Simulation summary

r2SCAN meta-GGA run on InAl₄As₄Sb in I4̄m2, fixed GaAl₄As₄Sb cell finished: frequency of the lowest Γ-point optical mode (negative values denote imaginary frequencies) = 53.93 1/cm, mean clamped-ion dielectric constant = 9.101, long-wavelength index of refraction (isotropic average) = 3.017
GGA-PBEsol run on Ba2Ag2IBr5 in Cm finished: m_e* = 0.30 m₀
TASK run on CoRu₃Ni₄ intermetallic in P4/mmm, fixed CoPt₃Ni₄ cell finished: magnetic moment = 1.04 Bohr magnetons per atom
GGA-PBEsol run on ScGeS in P4/nmm finished: frequency of the lowest Γ-point optical mode (negative values denote imaginary frequencies) = 62.19 1/cm
MACE-MPA-0 (machine-learned potential) run on SrAs₂Sc₂O₇ in R32 finished: formation energy per atom = -2.57 eV/atom
r2SCAN meta-GGA run on CdZn₃SeTe₃ in Amm2, +1% (010) biaxial strain, out-of-plane dimension fixed finished: average distance from each atom to its closest neighbor = 2.594 Å, minimum first-shell distance around Cd = 2.683 Å, maximum first-shell bond length around cadmium = 2.826 Å
GGA-PBEsol run on K2TaNbO6 in R3m finished: lattice parameter a = 5.646 Å, length of lattice vector c = 13.84 Å, density = 5.841 g cm⁻³, average distance from each atom to its closest neighbor = 2.108 Å
r2SCAN meta-GGA run on Mg5Cu3 in Cmmm finished: density = 3.882 g cm⁻³, average distance from each atom to its closest neighbor = 2.742 Å, mean radius of the first coordination shell around the copper site = 2.819 Å
GGA-PBEsol run on InAu2AsS4 in P1 (remark: without LO-TO splitting) finished: highest-frequency Γ mode without LO–TO splitting = 364 1/cm
GGA-PBEsol run on magnesium gallate (MgGa₂O₄) in Cmcm, fixed MgAl₂O₄ cell (remark: without LO-TO splitting) finished: highest-frequency Γ mode without LO–TO splitting = 783 1/cm; vs expt.: unstrained MgGa2O4 (alloy, Fd-3m): highest zone-centre phonon = 744 cm⁻¹ (Raman)
MGGAC run on Hf₃Zr₂S₆Se₄ in P3m1, P = 1 GPa finished: calculated minimum direct band gap = 1.310 eV
PET-OMat-S (machine-learned potential) run on In3AlN3P in Cm finished: frequency of the lowest Γ-point optical mode (negative values denote imaginary frequencies) = 98.83 1/cm